{"formula": "TmMn₆Al₆", "sg": "Immm", "xc": "PBE", "cell volume per atom [Å³ per atom]": 14.4}
{"formula": "Sr₄Bi₃", "sg": "I4̄3d", "xc": "PET-MAD-S 1.6 (machine-learned potential)", "cell volume per atom [Å³ per atom]": 37.3, "experiment": "volume 36.81 Å³/atom (diffraction)"}